NaCl-type lithium bromide / PBE+D3(BJ) / Poisson's ratio (Hill) 0.205 / polycrystalline longitudinal elastic wave velocity v_l 4.191 km/s / v_t (polycrystal) 2.554 km/s / θ_D from elastic constants 310.5 K [experiment: Poisson's ratio 0.256 (298 K, isotropic value quoted from compiled elastic data), longitudinal speed of sound 3.624 km/s (rock salt, 295 K, Hill average of single-crystal elastic constants, ultrasonic pulse), transverse speed of sound 2.059 km/s (rock salt, 300 K, Hill average of single-crystal elastic constants, ultrasonic pulse), Debye temperature 274 K (rocksalt, calorimetric, low-temperature limit)]
lead sulfide (PbS) in No. 225, lattice parameters set to PbSe values / DFT (PBE) / Poisson's ratio (Hill) 0.204 / polycrystalline longitudinal elastic wave velocity v_l 3.158 km/s / v_t (polycrystal) 1.926 km/s / θ_D from elastic constants 204.2 K [experiment: unstrained PbS (Fm-3m): Poisson's ratio 0.28 (300 K, ultrasonic pulse-echo), transverse speed of sound 1900 m/s, or 1.9 km/s (300 K, ultrasonic pulse-echo), Debye temperature 220 K (calorimetric, average over 20-260 K); unstrained PbS (NaCl type, Fm-3m): longitudinal speed of sound 3460 m/s, or 3.46 km/s]
fluorite-type barium fluoride / DFT (PBEsol) / Poisson's ratio (Hill) 0.318 / polycrystalline longitudinal elastic wave velocity v_l 4.387 km/s / v_t (polycrystal) 2.267 km/s / θ_D from elastic constants 282.2 K [experiment: Poisson's ratio 0.31 (cubic, 293 K, polycrystal average from single-crystal data), longitudinal speed of sound 4.35 km/s (fluorite, polycrystal), transverse speed of sound 2.28 km/s (fluorite, polycrystal), Debye temperature 282 K (cubic)]
antiperovskite Cr3GaN in Pm-3m / DFT (PBEsol) / Poisson's ratio (Hill) 0.296 / polycrystalline longitudinal elastic wave velocity v_l 7.597 km/s / v_t (polycrystal) 4.087 km/s / θ_D from elastic constants 615.0 K
cubic ZrO2 in Fm-3m / optB88-vdW / Poisson's ratio (Hill) 0.303 / polycrystalline longitudinal elastic wave velocity v_l 8.024 km/s / v_t (polycrystal) 4.267 km/s / θ_D from elastic constants 634.9 K [experiment: Poisson's ratio 0.31 (cubic, 298 K); ZrO2 (phase not stated): longitudinal speed of sound 7020 m/s (ceramic, sample density 5.70 g/cm3), transverse speed of sound 3660 m/s (ceramic, sample density 5.70 g/cm3)]
rock-salt MgS in Fm-3m / DFT (r2SCAN) / Poisson's ratio (Hill) 0.211 / polycrystalline longitudinal elastic wave velocity v_l 7.723 km/s / v_t (polycrystal) 4.677 km/s / θ_D from elastic constants 592.7 K
silver iodide (AgI) in No. 225 / DFT (r2SCAN) / Poisson's ratio (Hill) 0.362 / polycrystalline longitudinal elastic wave velocity v_l 2.848 km/s / v_t (polycrystal) 1.325 km/s / θ_D from elastic constants 145.1 K [experiment: AgI (B3, F-43m): longitudinal speed of sound 2.28 km/s (polycrystal); AgI (phase not stated): transverse speed of sound 0.88 km/s (298 K), Debye temperature 135 K (300 K); AgI (β, P63mc): Poisson's ratio 0.4]
rock-salt TiC in Fm-3m / DFT (PBE) / Poisson's ratio (Hill) 0.208 / polycrystalline longitudinal elastic wave velocity v_l 10.08 km/s / v_t (polycrystal) 6.120 km/s / θ_D from elastic constants 929.2 K [experiment: Poisson's ratio 0.19 (ceramic, 298 K, hot-pressed, pulse echo overlap), longitudinal speed of sound 10.12 km/s (ceramic, ultrasonic pulse-echo), transverse speed of sound 6.1 km/s (ceramic, 96% dense, pulse-echo ultrasonic), Debye temperature 841 K]
C in Fd-3m / DFT (PBEsol) / Poisson's ratio (Hill) 0.079 / empirically estimated Vickers hardness 79.67 GPa / polycrystalline longitudinal elastic wave velocity v_l 18.03 km/s / v_t (polycrystal) 12.19 km/s / θ_D from elastic constants 2228 K [experiment: Poisson's ratio 0.07 (diamond, indenter), Knoop hardness 103 GPa (diamond), longitudinal speed of sound 18.3 km/s (diamond), transverse speed of sound 12300 m/s (diamond), Debye temperature 2230 K (diamond, low-temperature value)]
LiPbH3 in No. 221 / DFT (PBE) / Poisson's ratio (Hill) 0.222 / polycrystalline longitudinal elastic wave velocity v_l 3.686 km/s / v_t (polycrystal) 2.204 km/s / θ_D from elastic constants 324.1 K
rock-salt ScN in Fm-3m / DFT (PBE) / Poisson's ratio (Hill) 0.188 / polycrystalline longitudinal elastic wave velocity v_l 9.807 km/s / v_t (polycrystal) 6.081 km/s / θ_D from elastic constants 884.2 K [experiment: Debye temperature 721 K]
rock-salt gallium nitride / DFT (PBEsol) / Poisson's ratio (Hill) 0.229 / polycrystalline longitudinal elastic wave velocity v_l 7.687 km/s / v_t (polycrystal) 4.560 km/s / θ_D from elastic constants 712.1 K [experiment: GaN (P63mc): Poisson's ratio 0.183 (298 K), longitudinal speed of sound 7.8 km/s (from the single-crystal elastic constants), transverse speed of sound 4.44 km/s (from the single-crystal elastic constants); GaN (wurtzite, P63mc): Debye temperature 600 K]
tantalum monoxide (TaO) in No. 221 / DFT (PBEsol) / Poisson's ratio (Hill) 0.237 / polycrystalline longitudinal elastic wave velocity v_l 6.282 km/s / v_t (polycrystal) 3.689 km/s / θ_D from elastic constants 527.9 K
cesium lithium tungstate (CsLiWO4) in No. 216 / DFT (PBE) / Poisson's ratio (Hill) 0.330 / polycrystalline longitudinal elastic wave velocity v_l 3.429 km/s / v_t (polycrystal) 1.727 km/s / θ_D from elastic constants 204.7 K
ordered Cd0.75Zn0.25S in No. 215, lattice parameters set to Cd3ZnSe4 values / DFT (r2SCAN) / Poisson's ratio (Hill) 0.236 / polycrystalline longitudinal elastic wave velocity v_l 3.920 km/s / v_t (polycrystal) 2.303 km/s / θ_D from elastic constants 253.0 K
CaCl2 in Fm-3m / DFT (PBEsol) / Poisson's ratio (Hill) 0.346 / polycrystalline longitudinal elastic wave velocity v_l 5.013 km/s / v_t (polycrystal) 2.430 km/s / θ_D from elastic constants 280.8 K
WZ aluminum arsenide, lattice parameters set to GaAs values / DFT (PBEsol) (remark: doubtful) / Poisson's ratio (Hill) 0.285 [experiment: unstrained AlAs (F-43m): Poisson's ratio 0.27]
Cu7Ni in No. 225 / DFT (PBEsol) / Poisson's ratio (Hill) 0.335 / polycrystalline longitudinal elastic wave velocity v_l 5.266 km/s / v_t (polycrystal) 2.623 km/s / θ_D from elastic constants 391.7 K
vacancy-ordered double perovskite Rb2WCl6 in No. 225 / DFT (r2SCAN) / Poisson's ratio (Hill) 0.283 / polycrystalline longitudinal elastic wave velocity v_l 2.612 km/s / v_t (polycrystal) 1.436 km/s / θ_D from elastic constants 157.7 K
yttrium orthoaluminate (YAlO3) in No. 221, lattice parameters set to LaAlO3 values / DFT (PBE) / Poisson's ratio (Hill) 0.197 / polycrystalline longitudinal elastic wave velocity v_l 7.630 km/s / v_t (polycrystal) 4.685 km/s / θ_D from elastic constants 690.5 K [experiment: unstrained YAlO3 (perovskite structure, Pnma): longitudinal speed of sound 8.12 km/s (polycrystal), transverse speed of sound 4.57 km/s (polycrystal)]
cubic CaTiO3 in Pm-3m / DFT (r2SCAN) / Poisson's ratio (Hill) 0.252 / polycrystalline longitudinal elastic wave velocity v_l 9.442 km/s / v_t (polycrystal) 5.440 km/s / θ_D from elastic constants 796.7 K [experiment: CaTiO3 (Pnma): Debye temperature 750 K; CaTiO3 (orthorhombic, Pnma): longitudinal speed of sound 8.84 km/s (polycrystal), transverse speed of sound 5.07 km/s (polycrystal); CaTiO3 (perovskite, Pnma): Poisson's ratio 0.25]
zinc telluride (ZnTe) / DFT (PBE) / Poisson's ratio (Hill) 0.281 / polycrystalline longitudinal elastic wave velocity v_l 3.683 km/s / v_t (polycrystal) 2.033 km/s / θ_D from elastic constants 218.2 K [experiment: Poisson's ratio 0.3, longitudinal speed of sound 3.8 km/s (298 K), Debye temperature 222 K]
NbO in Pm-3m / r²SCAN+rVV10 / Poisson's ratio (Hill) 0.247 / polycrystalline longitudinal elastic wave velocity v_l 8.122 km/s / v_t (polycrystal) 4.710 km/s / θ_D from elastic constants 671.7 K [experiment: Debye temperature 657 K (ordered defect NaCl, calorimetric, extrapolated to 0 K)]
beta-germanium telluride / DFT-LDA / Poisson's ratio (Hill) 0.189 / polycrystalline longitudinal elastic wave velocity v_l 4.389 km/s / v_t (polycrystal) 2.719 km/s / θ_D from elastic constants 301.4 K [experiment: GeTe (R3m): longitudinal speed of sound 2.98 km/s (polycrystal, 300 K, resonant ultrasound), transverse speed of sound 1.8 km/s (polycrystal, resonant ultrasound spectroscopy); GeTe (rhombohedral, R3m): Poisson's ratio 0.25 (ceramic, 300 K, derived from ultrasonic sound velocities); GeTe (trigonal, distorted NaCl, R3m): Debye temperature 205 K (calorimetric, three-dimensional Debye fit, 50 K to room temperature)]